Within DD-PBE0+SOC, RbK2Cu3Bi2 (R-3m) is found to have a calculated smallest valence-to-conduction band gap at the same k-point of 1.613 eV.

NbW7 (P4/mmm) (+3.6% uniaxial strain along [110]) was studied in DFT-PBEsol, where its DOS near E_F (about ±0.2 eV) equals 0.393 states/eV per atom, its total energy per atom referenced to zero strain equals 25.20 meV per atom and its uniaxial stress σ (positive in tension) equals 13.66 GPa.

Ga₄AuPt₃Sr₂ (P4̄m2, No. 115) ((001) in-plane biaxial strain of -1%) was studied in DFT-r2SCAN, where its average volume per atom equals 20 A^3/atom.

ZnAgSr (P6̄2m, No. 189) was studied in DFT-PBEsol, where its lowest zone-center optical phonon frequency (negative if imaginary) equals 40.67 cm-1.

BaSb (P63/mmc) was studied in SCAN (remark: doubtful: it includes the strain energy of another functional's geometry), where its enthalpy of formation equals -1.1 eV per atom.

D022 niobium trialuminide (I4/mmm, No. 139) ((110) in-plane biaxial strain of +2%) was studied in v2-sregTM, where its DOS near E_F (about ±0.2 eV) equals 0.167 states/eV per atom and its avg. Fermi velocity v_F equals 2.819 10⁵ m/s.

Au4In (I4/m) was studied in PET-OMAD-S (machine-learned potential), where its stiffness matrix element C44 equals 21.96 GPa, its VRH Poisson's ratio equals 0.435, its polycrystalline P-wave velocity equals 3.035 km/s, its S-wave velocity of the polycrystalline material equals 1.027 km/s and its θ_D from the mean sound velocity equals 133.4 K.

CClN (Pmmn) was studied in SevenNet-l3i5+D3(BJ) (machine-learned potential) (remark: doubtful: it relaxed to a cell whose proportions differ from the given one's by over 8%), where its enthalpy of formation equals 0.2 eV per atom.

Within DFT-HSE06, Zn₂Pt₂Sm (P4/mmm, No. 123) ((110) in-plane biaxial strain of +0.8%) is found to have a DOS near E_F (about ±0.2 eV) of 0.704 states/eV per atom and a spin polarization P close to the Fermi level of 53.99 %.

Within HSE12s, CSe2 (P42/mnm) (at 0.5 GPa) is found to have a calculated E_g of 2.7 eV.

Within SevenNet-0 (machine-learned potential), La6GePb2 (Amm2) (remark: doubtful) is found to have a lowest zone-center optical phonon frequency (negative if imaginary) of 29.10 cm-1.

Fe₂LuSrO₅ (P4/mmm, No. 123) was studied in N12 (remark: doubtful), where its enthalpy of formation equals -2.1 eV per atom.

Within OFR2, ZnCdSe₂ (Amm2, No. 38) is found to have an average volume per atom of 22 A^3/atom.

Ni₆Mn₃CrNb₂ (C2/m, No. 12) was studied in PET-OMat-S (machine-learned potential), where its enthalpy of formation equals -0.1 eV per atom.

TaGaSrS₅ (C2/c, No. 15) was studied in MACE-MPA-0 (machine-learned potential), where its average volume per atom equals 24 A^3/atom.

Within optB88-vdW, Ti₂SiBiTe₂ (P4̄m2, No. 115) is found to have a DOS near E_F (about ±0.2 eV) of 0.546 states/eV per atom.

Within DFT-HSE06, ramsdellite TiO2 (Pnma) (+1% biaxial strain in the (100) plane) is found to have a lattice parameter along the a axis of 9.354 Å, a b-axis lattice constant of 2.984 Å, a lattice constant c of 4.942 Å, a calculated density of 3.846 g/cc, an average nearest-neighbor distance of 1.886 Å and a minimum distance from O to its nearest neighbors of 1.877 Å. When TiO2 (Pnma) is measured, a = 9.459, b = 2.958, c = 4.902 Å (diffraction, on the paper's own axes). When unstrained TiO2 (TiO2-R (ramsdellite), Pnma) is measured, the density is 3.87 g/cm³.

NbCo3 (I4/mmm) (at 1.5 GPa) was studied in DFT-PBEsol, where its net magnetic moment μ equals 0.5 μ_B/atom. When NbCo3 (C15, Fd-3m) at ambient pressure is measured, the saturation moment per atom is 0.128 μB.

Within PET-OMat-S (machine-learned potential), caesium lead bromide (CsPbBr₃) (I4/mcm, No. 140) is found to have an E − E(Pm3̄m) of -14.28 meV per atom.

Within PET-MAD-S 1.6 (machine-learned potential), V6AgAu (Pm-3) is found to have a lowest zone-center optical phonon frequency (negative if imaginary) of 80.47 cm-1.

Within TASK, silver(I) dicyanamide (AgC₂N₃) (Cmcm, No. 63) is found to have an electron effective mass of 0.45 m_e.

Within SevenNet-l3i5 (machine-learned potential), Ag3CuSe2 (R32) is found to have a stiffness matrix element C44 of 4.83 GPa, a VRH Poisson's ratio of 0.394, a polycrystalline P-wave velocity of 2.734 km/s, a S-wave velocity of the polycrystalline material of 1.143 km/s and a θ_D from the mean sound velocity of 137.4 K.

Hg₈SeTe₇ (Pmm2, No. 25) was studied in Stillinger-Weber (force field), where its K_0 equals 43 GPa.

KTP-type TiRbPO₅ (under 5 GPa) was studied in DFT-PBEsol, where its longest P bond length in the first coordination shell equals 1.550 Å and its volumetric change equals -5.149 %.